compound & symmetry & case & functional & remark & mean atomic volume [Å3/atom] & experimental value \\
\hline
ScBiSe & I4/mmm & - & SOGGA11 & - & 24.8 & - \\
Ni$_{2}$Cu$_{3}$Al$_{2}$ & C2/m & - & MACE-MPA-0 (machine-learned potential) & - & 12.0 & - \\
YZrPt & P4/nmm & - & rSCAN & - & 24.3 & - \\
Ti$_{3}$GaAl$_{2}$ & Cmmm & - & PET-OMAD-S (machine-learned potential) & - & 15.5 & - \\
Hg$_{5}$S$_{2}$Te$_{3}$ & I$\bar{4}$m2 & - & DFT-LDA & - & 29.9 & - \\
Ba$_{2}$Ag$_{2}$Cd$_{2}$S$_{5}$ & C2/m & - & DFT (PBEsol) & - & 23.4 & - \\
Mg$_{2}$Pd & I4/mcm & - & SevenNet-l3i5 (machine-learned potential) & - & 19.2 & - \\
MgPbF$_{6}$ & R$\bar{3}$ & - & DFT (r2SCAN) & - & 13.7 & volume 13.88 Å³/atom (diffraction) \\
Ta2Ge & I4/mmm & - & r²SCAN+SOC & - & 17.0 & - \\
La$_{6}$Al$_{2}$O & Fm$\bar{3}$m & +1.5% axial strain in the [110] direction & DFT (PBEsol) & - & 27.4 & - \\
RuIr$_{2}$ & I4/mmm & - & DFT (r2SCAN) & - & 14.0 & - \\
PdGaAl & F$\bar{4}$3m & - & DFT-LDA & - & 16.6 & - \\
ordered Rb$_{0.5}$K$_{1.5}$S & P-4m2 & - & MACE-MPA-0 (machine-learned potential) & - & 36.5 & - \\
NbRu$_{2}$In & I4/mmm & - & HSE12s & - & 15.6 & - \\
CrN & I4/mmm & - & hybrid DFT (HSE06) & - & 8.9 & CrN (Fm-3m): volume 8.92 Å³/atom (diffraction) \\
Nb$_{2}$VMo & C2 & - & DFT (PBEsol) & - & 15.8 & - \\
InAlP$_{2}$ & P$\bar{4}$m2 & at 2 GPa & hybrid DFT (HSE06) & - & 22.4 & - \\
Bi2O2Te & I4/mmm & - & SevenNet-0 (machine-learned potential) & - & 20.8 & - \\
CdZn$_{3}$Se$_{3}$Te & P3m1 & - & Stillinger-Weber (force field) & - & 25.2 & - \\
CaYAgIn & F$\bar{4}$3m & - & DFT (r2SCAN) & - & 25.8 & - \\
Mg5S3Se2 & Cm & +1.2% biaxial strain in the (001) plane & DFT (PBEsol) & - & 24.1 & - \\
Ca$_{2}$FeN$_{2}$ & C2/m & - & DFT (PBEsol) & not the ground state & 14.7 & - \\
Mg$_{2}$Zn$_{5}$Se$_{7}$ & R3m & - & DFT (r2SCAN) & - & 23.7 & - \\
TiNiGe & Pnma & -2% uniaxial strain along [010] & DFT (PBEsol) & - & 13.4 & - \\
Y2AlInO6 & Cm & -1% biaxial strain in the (100) plane & DFT (r2SCAN) & - & 12.6 & - \\
CaCu$_{2}$In & P4/mmm & - & hybrid DFT (HSE06) & - & 19.9 & - \\
ScAlN$_{2}$ & I4$_{1}$/amd & - & r²SCAN+rVV10 & - & 10.0 & - \\
Rh$_{3}$CuAl$_{2}$ & P4/mmm & - & vdW-DF3-opt1 & - & 13.0 & - \\
RuIr & P4/nmm & - & SevenNet-0 (machine-learned potential) & - & 14.2 & - \\
La2MgScNi4Ga4 & C2/m & - & PET-OMat-S (machine-learned potential) & - & 18.5 & - \\
Pd$_{3}$Cu$_{2}$ & R$\bar{3}$m & at 8 GPa & DFT (PBEsol) & - & 12.9 & - \\
Hf$_{3}$Fe$_{2}$Ni & P4/mmm & - & HISS & - & 15.6 & - \\